Simulation summary

| Compound | Space group | Case | experiment | Theory | Remark | Result |
|---|---|---|---|---|---|---|
| CuPt-ordered InGaSb₂ | - | (112̄0) slab, thickness t = 6.8 Å | - | PBE | - | electron affinity χ 4.4 eV |
| face-centered cubic Zn | - | (001) slab, thickness t = 3.8 Å | Zn (P63/mmc): mean surface energy = 0.83 J/m² (solid at melting point) | PBE | doubtful: it includes the strain energy of another functional's geometry | surface energy γ 0.8 J m⁻² |
| hexagonal intermetallic Sc₂Al | P6₃/mmc | (101̄0) slab, thickness t = 8.4 Å | - | PBEsol | - | work function Φ 3.7 eV |
| hexagonal intermetallic ZrTiPt₆ | P6₃/mmc | - | - | PBEsol | - | cell parameter a 5.588 Å; cell length c 9.091 Å |
| trigonal Cu₂SSe | P3m1 | neutral missing S atom (site 1 of 3), cell size N_atoms = 36 | - | PBE | - | N(E) within ~0.4 eV of E_F 0.414 states/eV per atom |
| CdI2-type FeBr2 | P-3m1 | sheet, 4 layers | - | r2SCAN+rVV10 | - | work function Φ 5.2 eV |
| Ga5AlAs4Sb2 | P1 | neutral Ga vacancy (site 4 of 5), 24-atom cell, from the pure elements | - | PET-OMat-S (machine-learned potential) | - | defect formation enthalpy ΔH_f 2.8 eV |
| orthorhombic WCSe | Pmn2₁ | atomically thin sheet, thickness of 2 layers | - | PBE+D3(BJ) | - | N(E) within ~0.2 eV of E_F 0.337 states/eV per atom |
| SiO₂ | - | slab model of the (0001) surface, ~9 Å thick | - | PBE | - | ionization potential 8.4 eV |
| monoclinic InGa₂Al₂As₅ (indium gallium aluminum arsenide) | Cm | (010) slab, thickness t = 4.1 Å | - | PET-MAD-S 1.6 (machine-learned potential) | - | surface energy γ 0.6 J m⁻² |
| trigonal TaWSSe₃ | P3m1 | Te on the S site, 1 in every 4 substituted | - | PET-OMAD-S (machine-learned potential) | doubtful: it includes the strain energy of another functional's geometry | substitutional energy 1.4 eV |
| orthorhombic PtSi | Pnma | (100) surface, 11.3 Å film | - | PBE | - | surface energy γ 1.4 J m⁻² |
| hcp Zr | - | - | volume = 23.28 Å³/atom (diffraction) | PBEsol | - | volume 22 Å³/atom |
| orthorhombic Pd₂GeSi | Pmn2₁ | (100) slab, thickness t = 7.0 Å | - | PBE | - | N(E) within ~0.2 eV of E_F 0.354 states/eV per atom |
| ThCo₂As₂ (thorium cobalt arsenide) | - | slab model of the (100) surface, thickness: approx. 8 Å, indexing: ordered cell, substitution: Ni for outermost Co | - | LDA | - | N(E) within ~0.2 eV of E_F 0.704 states/eV per atom; spin polarization around the Fermi energy 2.15 %; maximum site-projected spin moment 0.094 μB |
| rhombohedral Al₂NP | R3m | (112̄0) slab, thickness t = 5.2 Å | - | rSCAN | - | ionization potential 5.5 eV |
| hexagonal CaCdAsBr | P6̄m2 | (112̄0) slab, thickness t = 9.6 Å | - | PBE | - | computed band gap 1.5 eV |
| monoclinic AlTaO₄ (aluminum tantalum oxide) | C2/m | (001) slab, thickness t = 18.6 Å | - | TPSS | - | ionization potential 6.9 eV |
| orthorhombic NbTi₃Si₄ (niobium titanium silicide) | Pmmm | at a (001) biaxial strain of -1.2%, indices referred to the ordered structure's axes | - | PBE | - | N(E) within ~0.4 eV of E_F 0.583 states/eV per atom |
| orthorhombic PdNiSi₂ (palladium nickel silicide) | Pmmn | (010) slab, thickness t = 6.6 Å | - | PET-OMat-S (machine-learned potential) | - | surface energy γ 1.2 J m⁻² |
| tetragonal LiSbSe₂ | P4/nmm | atomically thin sheet, thickness of 2 layers | - | r2SCAN+D3(BJ) | doubtful | work function Φ 4.6 eV |
| InGaAlAs3 | Imm2 | (010) surface, 6.2 Å film | - | PBEsol | - | electron affinity χ 4.8 eV |
| orthorhombic GeSnO₄ | Cmmm | (010) slab, thickness t = 13.3 Å | - | rigid-ion Morse (force field) | - | surface energy γ 1.9 J m⁻² |
| ε-Cu3Sn | Pmmn | (100) surface, 4.2 Å film | - | PW91 | doubtful: it includes the strain energy of another functional's geometry | surface energy γ 0.7 J m⁻² |